When MgZnSeS in P1 is calculated with r2SCAN, the lowest Γ-point phonon frequency excluding acoustic modes (imaginary reported as negative) is 61.16 1/cm, the mean electronic dielectric constant ε$_∞$ is 5.166 and the mean long-wavelength refractive index is 2.273. We ran PBEsol on tetragonal ordered Rb$_{0.5}$Cs$_{0.5}$Au$_2$P in I$\bar{4}$m2 and found that its V/N is 31.7 Å³ per atom. We ran HSE06 on monoclinic TlSbF$_4$ in C2 (+2% biaxial strain in the (001) plane, other dimensions held) and found that its mean nearest-neighbor separation is 2.109 Å, its shortest F–X distance (X in the first shell) is 1.941 Å and its maximum distance from F to its first-shell neighbors is 2.069 Å. When tetragonal SrAuZnGa$_2$ in I$\bar{4}$m2 is calculated with r²SCAN+SOC, the V/N is 20.7 Å³ per atom. We ran r²SCAN+D4 on monoclinic CuAlSeS in Pm (remark: doubtful) and found that its hole effective mass m$_h$* harmonically averaged over directions is 0.949 m_0. When orthorhombic Ca$_3$CdO$_4$ in Cmmm is calculated with SG4, the mean electronic dielectric constant ε$_∞$ is 4.305 and the mean long-wavelength refractive index is 2.075. We ran vdW-DF-cx on rhombohedral Sn$_2$Se$_3$ in R$\bar{3}$m and found that its DOS within ~0.2 eV of E$_F$ is 0.388 states/eV per atom. When monoclinic MgZn$_2$Se$_3$ in Cm is calculated with r2SCAN, the static dielectric constant is 8.5. When tetragonal SiO$_2$ in I$\bar{4}$ is calculated with PBEsol, the V/N is 16.1 Å³ per atom. Measurements on SiO2 (P3121) find a volume of 12.62 Å³/atom (diffraction). When tetragonal Ga$_2$AlBP$_4$ in P$\bar{4}$2m is calculated with r2SCAN, the lowest Γ-point phonon frequency excluding acoustic modes (imaginary reported as negative) is 117.2 1/cm. When tetragonal ordered FrNaTe$_{0.25}$Se$_{0.75}$ in I4mm is calculated with PBEsol, the formation energy from the elements is -1.03 eV per atom. We ran rVV10 on hexagonal YHBr$_2$ in P6$_3$/mmc (+2.4% biaxial strain in the (0001) plane, other dimensions held) and found that its strain energy is 9.213 meV atom⁻¹ and its average of the two in-plane principal stresses (tension taken as positive) is 2.604 GPa. When monoclinic Ba$_2$SnPbO$_6$ in C2/m (+2% uniaxial strain along [100]) is calculated with PBEsol, the strain energy is 3.124 meV atom⁻¹ and the uniaxial stress (tension positive) is 3.341 GPa. When monoclinic FeNi$_2$Te$_4$ in C2/m (+3% biaxial strain in the (001) plane, other dimensions held) is calculated with BLYP, the DOS within ~0.2 eV of E$_F$ is 0.925 states/eV per atom, the electron spin polarization in an energy window around E$_F$ is -38.04 % and the maximum site-projected spin moment is 2.234 Bohr magnetons. We ran HSE06 on tetragonal K$_2$BeO$_2$ in I4/mmm and found that its a is 3.917 Å, its c lattice constant is 12.06 Å, its ρ is 2.138 g/cm³ and its mean nearest-neighbor separation is 1.932 Å. We ran PBEsol on RbNbSe3 in Cmc21 (+2% biaxial strain in the (001) plane, other dimensions held) and found that its lowest Γ-point phonon frequency excluding acoustic modes (imaginary reported as negative) is -27.70 1/cm. We ran PBEsol on orthorhombic ordered Mn$_2$Ga$_{0.5}$Al$_{0.5}$ in Cmmm (-1.2% biaxial strain in the (001) plane) and found that its V/N is 11.1 Å³ per atom. We ran PET-OMAD-S (machine-learned potential) on monoclinic ordered In$_{0.5}$Al$_{0.5}$Se in C2/m (on the lattice of InAlS2) (remark: without LO-TO splitting) and found that its highest phonon wavenumber at q = 0 (without LO–TO splitting) is 467 1/cm. We ran GFN1-xTB (tight binding) on 2H-WS$_2$ (+1.12% shear strain between [11-20] and [0001]) (remark: doubtful: it relaxed to a cell whose proportions differ from the given one's by over 8%; without LO-TO splitting) and found that its highest phonon wavenumber at q = 0 (without LO–TO splitting) is 450 1/cm. When unstrained WS2 (P63/mmc) is measured, the highest zone-centre phonon is 438.3 cm⁻¹ (powder, 300 K, infrared reflectance). We ran r²SCAN+rVV10 on tetragonal ordered Mg$_{0.5}$Cd$_{0.5}$Se in P$\bar{4}$m2 and found that its energy relative to the composition-weighted average of MgSe and CdSe in their F$\bar{4}$3m forms is 1.605 meV atom⁻¹. We ran r2SCAN on rhombohedral LaCu$_2$Al in R$\bar{3}$m and found that its V/N is 19.8 Å³ per atom. We ran PBEsol on cubic Ti$_2$MoPt in Fm$\bar{3}$m and found that its DOS within ~0.2 eV of E$_F$ is 0.413 states/eV per atom, its mean Fermi velocity ⟨v$_F$⟩ is 3.228 10⁵ m/s, its polycrystalline shear modulus in the Voigt-Reuss-Hill approximation is 96.99 GPa, its aggregate Young's modulus Y (VRH) is 252.6 GPa, its elastic stiffness coefficient c$_{11}$ is 378.0 GPa and its elastic stiffness coefficient c$_{12}$ is 129.9 GPa. We ran HSE06 on rhombohedral ordered ZrGa$_{0.5}$Al$_{1.5}$ in R$\bar{3}$m and found that its lowest Γ-point phonon frequency excluding acoustic modes (imaginary reported as negative) is 117.5 1/cm. We ran PBEsol on w-BN in P63mc (-1.2% uniaxial strain along [1-100]) and found that its strain energy is 2.539 meV atom⁻¹ and its uniaxial stress (tension positive) is -11.41 GPa.